Pb2HfSnS6 (space group Pmm2) / PET-OMat-S (machine-learned potential) (remark: without LO-TO splitting) / maximum zone-center phonon frequency (no LO-TO splitting): 390 1/cm
ZnO (space group P42/mnm), external pressure of 1.5 GPa / SevenNet-l3i5 (machine-learned potential) (remark: without LO-TO splitting) / maximum zone-center phonon frequency (no LO-TO splitting): 550 1/cm; vs measured: ZnO (P63mc) at ambient pressure: highest zone-centre phonon 551.7 cm⁻¹ (single crystal, 10 K, inelastic neutron scattering)